Calculated properties

Sr<sub>3</sub>VSnO<sub>7</sub> [No. 107]
functional: DFT-r2SCAN
largest atomic spin magnetic moment: 0.940 Bohr magnetons

Cd<sub>6</sub>S<sub>2</sub>Se<sub>3</sub>Te [No. 156]
functional: DFT-PBE
remark: doubtful: it includes the strain energy of another functional's geometry
E<sub>form</sub>: -0.55 eV per atom

TiPBr [No. 156]
functional: DFT-r2SCAN
remark: doubtful
electron effective mass: 1.12 m_0

W2MoO9 [Cmmm]
functional: PET-MAD-S 1.6 (machine-learned potential)
average volume per atom: 14.9 A^3/atom

Zr<sub>5</sub>CN<sub>4</sub> [No. 12], +0.8% (100) biaxial strain
functional: DFT-r2SCAN
a-axis length: 10.79 Å
cell parameter along the b axis: 3.288 Å
c: 8.060 Å
mass density: 7.011 g/cm^3
mean distance to the closest neighbouring atom: 2.285 Å
shortest center-to-vertex distance in the Zr coordination polyhedron: 2.272 Å

2H-AgInO2 [P63/mmc], -3% biaxial strain in the (0001) plane
functional: DFT (LDA)
remark: doubtful: the gap is so narrow that the bands may be crossed or inverted
calculated minimum direct energy gap: 0.785 eV
observed: unstrained AgInO2 (3-layer polytype, R-3m): smallest direct gap 3.0 eV (powder, diffuse reflectance)

Ga6Al2P7As [P3m1], +1.5% biaxial strain in the (0001) plane
functional: DFT-r2SCAN
electron effective mass: 0.19 m_0

B1 SiC
functional: DFT-PBEsol
electronic DOS in a window of about ±0.2 eV centered on the Fermi energy: 0.146 states/eV per atom
E − E(P3m1): 661.1 meV/atom

Ta<sub>3</sub>VO<sub>10</sub> [No. 6], -1.5% (100) biaxial strain
functional: PET-MAD-S 1.6 (machine-learned potential)
E<sub>strain</sub>: 7.756 meV/atom
average in-plane normal stress (+ tensile, − compressive): -6.157 GPa

MgF2 [Imma], started as Imma
functional: DFT-PBEsol
remark: doubtful: it includes the strain energy of another functional's geometry
ΔE relative to the rutile structure: 126.2 meV/atom

In<sub>5</sub>P<sub>2</sub>As<sub>3</sub> [No. 44]
functional: DFT-PBEsol
average volume per atom: 27.1 A^3/atom

Sr<sub>2</sub>Pd<sub>2</sub>In [No. 15], uniaxial strain ∥ [001]: +1.6%
functional: DFT-PBE
electronic DOS in a window of about ±0.2 eV centered on the Fermi energy: 0.444 states/eV per atom
E<sub>strain</sub>: 1.074 meV/atom
applied uniaxial stress (σ > 0 for tension): 0.821 GPa